Formula  Space group  Case  Method  Remark  Volume [Å³ per atom]  experiment
MnFeNi2  Pmmm  +1.5% uniaxial strain along [001]  SevenNet-l3i5 (machine-learned potential)  not the ground state  11.4  -
Sc3Ti3Rh4In6  Amm2  -  r2SCAN  -  18.7  -
D023 MnPd3  -  biaxial ε∥ = -3%, (001) plane  PBEsol  -  14.1  unstrained MnPd3 (I4/mmm): volume = 14.83 Å³/atom (diffraction)
Se4Si3  #12  -  r2SCAN  -  21.1  -
K2MgCoH6  P-3m1  at 7.5 GPa  HSE06  -  11.3  -
CoNi8  #139  -  SevenNet-0 (machine-learned potential)  -  10.8  -
C5H5Br5  #14  -  rVV10  -  16.0  volume = 16.50 Å³/atom (150 K, diffraction)
AgCu  #166  -1.5% strain applied along the [0001] axis  vdW-DF-cx  -  14.2  -
Bi7SbSe12  #6  -  PET-OMAD-S+D3(BJ) (machine-learned potential)  -  25.7  -
IrGe4  P3121  -1% uniaxial strain along [11-20]  r2SCAN  -  17.4  -
BGaO4Sr  #62  -  r2SCAN  -  11.7  BGaO4Sr (Pccn): volume = 14.18 Å³/atom (diffraction)
In3S4  #227  biaxial ε∥ = -2%, (001) plane  SevenNet-0 (machine-learned potential)  -  25.1  unstrained In3S4 (Fd-3m): volume = 22.02 Å³/atom (diffraction)
Ni3PtSi2  #187  at p = 1.5 GPa  PBEsol  -  11.7  -
AgBa4Pt  #12  -  r2SCAN  -  49.2  -
CoFe3MnPd  #156  -  MACE-MPA-0 (machine-learned potential)  -  12.6  -
Al4AsN2Sb  #25  biaxial ε∥ = +2%, (100) plane  PET-OMAD-S (machine-learned potential)  doubtful: it relaxed to a cell whose proportions differ from the given one's by over 8%  17.0  -